Computed values

HfN$_4$NbTa$_2$ in Cmmm, at 3 GPa by PET-MAD-S 1.6 (machine-learned potential) → average volume per atom 10.8 Å³/atom
CdZn2O3 in Cm, +1.5% uniaxial strain along [100] by PBE+D3 → average volume per atom 13.6 Å³/atom
PdS$_2$ in P$\bar{3}$m1, at 3 GPa by PW91 → average volume per atom 16.9 Å³/atom [measured: PdS2 (Pbca) at ambient pressure: volume 18.99 Å³/atom (diffraction)]
AlB2-type B$_2$Ta by optB88-vdW → average volume per atom 9.2 Å³/atom [measured: volume 8.98 Å³/atom (diffraction)]
NaO in P4$_2$/mmc by PBE → average volume per atom 16.6 Å³/atom [measured: NaO (P-62m): volume 12.48 Å³/atom (diffraction)]
Sn5C4Ge in P3m1 by LDA → average volume per atom 17.6 Å³/atom
Li2LuInO4 in I-4m2 by PBE → average volume per atom 11.6 Å³/atom
AlBiGaSb in P3m1 by PBE → average volume per atom 31.7 Å³/atom
NbO$_4$Y in P$\bar{4}$m2 by PBE → average volume per atom 11.7 Å³/atom [measured: NbO4Y (C2/c): volume 12.22 Å³/atom (diffraction)]
CsAg2In2As3 in P-4m2, -0.75% biaxial strain in the (001) plane by SevenNet-0 (machine-learned potential) → average volume per atom 27.9 Å³/atom
LaNbO$_6$Pb$_2$ in P4/mmm by PBEsol → average volume per atom 16.0 Å³/atom
Ag$_2$Se in Fm$\bar{3}$m, biaxially strained by +2.4% in the (001) plane by PBE → average volume per atom 22.4 Å³/atom [measured: unstrained Ag2Se (P212121): volume 19.86 Å³/atom (290 K, diffraction)]
NaSb in P2$_1$/c, biaxially strained by -1.6% in the (100) plane by PET-MAD-S 1.6+D3(BJ) (machine-learned potential) → average volume per atom 27.7 Å³/atom [measured: unstrained NaSb (P21/c): volume 29.80 Å³/atom (diffraction)]
BrCs$_3$I$_2$ in I4/mmm, biaxially strained by -0.75% in the (001) plane by SevenNet-l3i5 (machine-learned potential) → average volume per atom 56.7 Å³/atom
N$_3$Sc$_2$Y in P$\bar{3}$m1 by PBEsol → average volume per atom 12.2 Å³/atom
ordered AlP$_{0.5}$As$_{0.5}$ in F$\bar{4}$3m by GFN1-xTB (tight binding) → average volume per atom 21.4 Å³/atom